ZrSnS4 [No. 74] was studied in GLLB-SC, where its average electron effective mass equals 0.34 m0.
zinc (Zn) [No. 225] was studied in PBE, where its N(E) within ~0.4 eV of EF equals 0.329 states/eV per atom.
Within PBE+D3(BJ), I substituting for Te (site 1 of 2) in Pt3Se4Te2 [P3m1] (1 in 8) is found to have an energy of substitution of 0.5 eV.
The (010) surface of FeNiB2 [Pmn21] (5.1 Å film) was studied in PBEsol, where its workfunction equals 4.6 eV.
Cl on the S site in sulvanite-type copper niobium sulfide (12.5% Cl) was studied in PBE (remark: doubtful: the moment doesn't fit the electron count, so bands are partly filled on this k-mesh), where its total spin magnetic moment of the cell equals 0.769 μB and its highest spin moment of any atom equals 0.407 μB.
In2GaAlP3As [No. 8] was studied in PBE, where its V/N equals 24 Å3/atom.
Within PBEsol, a (0 1 0)-oriented SnSi2Ge3 surface [No. 44] (12.1 Å film, hydrogen-capped) is found to have a surface energy referenced to the bulk and molecular H2 of 0.273 J/m².
The (001) surface of Fe2CoO3 [I4/mmm] (6.3 Å film) was studied in PBEsol (remark: doubtful), where its N(E) within ~0.2 eV of EF equals 0.905 states/eV per atom and its electron spin polarization in an energy window around EF equals -92.00 %.
The (110) surface of SiGeO4 [I41md] (8.6 Å film) was studied in HSE06@PBE, where its calculated electronic band gap equals 5.0 eV.
Within PBEsol, FeCoPt2 [No. 47] is found to have a N(E) within ~0.2 eV of EF of 1.034 states/eV per atom, a Fermi velocity averaged over the Fermi surface of 2.993 10⁵ m/s, an electron spin polarization in an energy window around EF of -59.88 % and a highest spin moment of any atom of 2.934 μB.
Within PBE, the (10-10) surface of hexagonal LaCl3 [P63/m] (13.2 Å film) is found to have an EA of 3.9 eV.
ordered PbTe0.75Se0.25 [No. 47] was studied in PBEsol, where its Hill-averaged shear modulus GH equals 27.67 GPa, its VRH-averaged elastic modulus E equals 69.31 GPa, its polycrystalline Poisson's ratio ν (Hill average) equals 0.253, its speed of sound (longitudinal, polycrystalline) equals 3.170 km s⁻¹, its polycrystalline shear wave velocity equals 1.824 km s⁻¹ and its Debye characteristic temperature from elastic data equals 189.5 K.
Te on the P site in LaRu2P2 [No. 139] (1 in 10) was studied in PBEsol, where its N(E) within ~0.4 eV of EF equals 0.500 states/eV per atom.
Within PBEsol, anti-CdCl2-type caesium oxide [No. 166] is found to have a V/N of 34 Å3/atom. Measurements on Cs2O (R-3m) find a volume of 33.10 Å³/atom (diffraction).
Within PBE, a neutral native Sc interstitial in Sc2ZnS4 thiospinel (28-atom cell, from the pure elements) is found to have a defect formation energy of -1.0 eV.
A freestanding sheet of boron phosphide (BP) [No. 194] (2 layers) was studied in vdW-DF-C09, where its EA equals 5.0 eV.
Within HSE06@PBE, a (11-20)-oriented ordered Cd0.5Zn0.5S surface [No. 160] (4.0 Å film) is found to have an EA of 3.5 eV.
Ba2N2C2S2ICl [Pm] was studied in MACE-MPA-0+D3(BJ) (machine-learned potential), where its Hill-averaged shear modulus GH equals 9.57 GPa, its VRH-averaged elastic modulus E equals 26.00 GPa, its highest Γ-point phonon frequency of the simulation cell equals 2100 cm-1, its energy of mixing ΔE_mix (reference states: BaNCSCl and BaNCSI, both in space group P21/m) equals 16.60 meV/atom, its polycrystalline Poisson's ratio ν (Hill average) equals 0.358 and its speed of sound (longitudinal, polycrystalline) equals 3.497 km s⁻¹.
A freestanding sheet of HfZrSnSe5S was studied in PBEsol, where its IP equals 5.8 eV.
Within PBE0@PBE, In2AlP2Sb [No. 44] is found to have a calculated electronic band gap of 1.7 eV.
fergusonite yttrium tantalate [No. 15] was studied in PBE, where its theoretical density equals 7.362 g cm⁻³, its mean nearest-neighbour (NN) spacing equals 1.976 angstrom, its lattice parameter a equals 7.029 angstrom, its cell length b equals 11.07 angstrom, its lattice constant c equals 5.095 angstrom and its lattice angle β of the conventional cell equals 130.6 degrees. Measurements on YTaO4 (C2/c) find b = 10.931 Å (powder X-ray diffraction, on the paper's own axes). Measurements on YTaO4 (phase not stated) find a density of 7.5 g/cm³ (Nb-activated phosphor).
Within PBEsol, a neutral Ge vacancy (site 2 of 7) in Sn3Ge7 [Cm] (30-atom cell, Sn-rich) is found to have a defect formation energy of 2.1 eV.
a (1 1 0)-oriented TiMoN surface [No. 109] (4.4 Å film) was studied in PBEsol, where its N(E) within ~0.2 eV of EF equals 1.016 states/eV per atom.
Within PBE, In2GaB3N3P3 [P31m] is found to have a bulk elastic modulus of 134 GPa.
Within PBE+D3(BJ), TaSnSe4 [No. 10] is found to have a mean interlayer distance of 5.914 angstrom.
Within SCAN, a neutral N vacancy (site 5 of 6) in GaSc5N6 [Pm] (24-atom cell, from the pure elements) (remark: doubtful: it includes the strain energy of another functional's geometry) is found to have a defect formation energy of 3.1 eV.
a (0001)-oriented CoCu2 surface [No. 164] (6.3 Å film) was studied in PBE, where its surface energy σ equals 1.4 J/m².
Within PBE, Sn on the Sb site in a sheet of GeBiSbSe4 (1 in 4) (remark: doubtful) is found to have a workfunction of 5.4 eV.
TaVC [No. 156] was studied in PBE, where its calculated electronic band gap equals 0.0 eV.
a (10-10)-oriented Ga5AlN6 surface [No. 157] (14.3 Å film) was studied in PBEsol, where its IP equals 6.0 eV.
a (0 1 0)-oriented AgCuAl2 surface [No. 8] (4.4 Å film) was studied in PBE+D3(BJ) (remark: doubtful), where its N(E) within ~0.2 eV of EF equals 0.334 states/eV per atom.
Within PW91, TiVO4 [P-421m] is found to have a N(E) within ~0.4 eV of EF of 0.373 states/eV per atom, an electron spin polarization in an energy window around EF of 92.31 % and a highest spin moment of any atom of 0.944 μB.